Simulation summary

According to HSE06, LuAuO2 in P6_3/mmc, hexagonal has a calculated band-gap energy of 3.58 eV. At the GW (G₀W₀@PBE) level, Li7TaO6 in R3, rhombohedral (under uniaxial strain of +2.4% in the [0001] direction, other dimensions fixed) shows a calculated band-gap energy of 6.64 eV. According to DD-RSH-CAM, ordered Zn0.25Cd0.75Te in Amm2, orthorhombic has a calculated band-gap energy of 1.83 eV. At the OFR2 level, W5Cr in P4/mmm shows a calculated band-gap energy of 0.00 eV. At the LDA level, Ag2CdSiSe3Te in Cm, monoclinic ((100)-plane biaxial strain: -1.5%) (remark: doubtful: the gap is so narrow that the bands may be crossed or inverted) shows a calculated band-gap energy of 0.05 eV. At the HISS level, Ta2Ru2CN in Pm, monoclinic shows a calculated band-gap energy of 0.00 eV. According to HSE12s, PdNiAs in P-62m has a calculated band-gap energy of 0.00 eV. At the r2SCAN+D3(BJ)-ATM level, Sr3V2O8 in R-3m shows a calculated band-gap energy of 4.11 eV. As measured, it has a band gap of 3.75 eV (powder, UV-vis diffuse reflectance). At the HSE06 level, Sc2MnNbO7 in Cm shows a calculated band-gap energy of 3.68 eV. According to HSE06+D3(BJ), ordered Hf0.5Zr0.5S1.5Te0.5 in P3m1, trigonal ((0001)-plane biaxial strain: -0.75%) has a calculated band-gap energy of 0.00 eV. At the LDA level, NbSTe in P3m1, trigonal (constrained to the VSTe lattice) shows a calculated band-gap energy of 0.00 eV. According to DD-r2SCANH, Li2HfBr6 in P-31m, trigonal has a calculated band-gap energy of 5.80 eV. According to M06, Sc2S2Se in Immm, orthorhombic (under uniaxial strain of +1% in the [001] direction) has a calculated band-gap energy of 2.93 eV. According to PBEsol+D3(BJ), BiInS3 in Cmc2_1, orthorhombic has a calculated band-gap energy of 1.52 eV. Experimentally, BiInS3 (Pnma) has a band gap of 1.3 eV (film, 500 nm, optical absorption). At the HSE06 level, ordered BaZr0.5Ti0.5O3 in Fm-3m, cubic (under uniaxial strain of +1.5% in the [111] direction) shows a calculated band-gap energy of 3.80 eV. As measured, unstrained BaZr0.5Ti0.5O3 (alloy, Pm-3m) has a band gap of 3.3 eV (diffuse reflectance). According to r2SCAN0, Al3InAs4 in P-43m (at 1.5 GPa) has a calculated band-gap energy of 2.99 eV. According to DD-RSH-CAM, Sr2NCl in P63/mmc has a calculated band-gap energy of 3.65 eV. At the DSH level, HfZr2SiO8 in I-42m, tetragonal shows a calculated band-gap energy of 6.86 eV. At the LDA level, Mg2Sc6O in Fm-3m shows a calculated band-gap energy of 0.00 eV. At the HSE06+D3(BJ) level, MgTl2Te4 in R-3m, rhombohedral (remark: doubtful) shows a calculated band-gap energy of 0.39 eV. According to HISS, ordered MgS0.2Se0.2Te0.6 in R3m, rhombohedral has a calculated band-gap energy of 2.95 eV. At the SCAN+rVV10 level, MgVI4 in R-3m, rhombohedral (under uniaxial strain of +1.2% in the [11-20] direction) shows a calculated band-gap energy of 2.41 eV. According to DD-r2SCANH, GaAl2N3 in P31m, trigonal has a calculated band-gap energy of 5.61 eV. Experimentally, GaAl2N3 (alloy, P63mc) has a band gap of 4.87 eV (film, optical transmittance and reflectance). According to HSE06, HgZn2Te3 in Imm2, orthorhombic has a calculated band-gap energy of 1.33 eV.